Simulation summary

- Yb3SiO [Pnma, No. 62]: r2SCAN+rVV10 mean atomic volume 19.7 Å³/atom; vs experiment: volume = 21.21 Å³/atom (diffraction)
- TaTlK2S4 [P2_1, No. 4], ISPIN = 1: r2SCAN+rVV10 mass density 4.34 g/cm³, atomisation energy per atom 4.35 eV/atom
- TlReO4 [P21]: DFT-r2SCAN (remark: without LO-TO splitting) ω_max(Γ) 996 cm^-1
- MoW2TaB4 [Pmm2, No. 25]: DFT-r2SCAN spin polarization of the current (negative for minority spin) 0.0 %, minimum plasma energy ħω_p over all directions 5.65 eV, intraband plasma frequency maximised over crystal directions 6.71 eV, ρλ 9.7 10⁻¹⁶ Ω m², ρλ along the best axis 7.4 10⁻¹⁶ Ω m², ρλ along the worst axis 11.9 10⁻¹⁶ Ω m²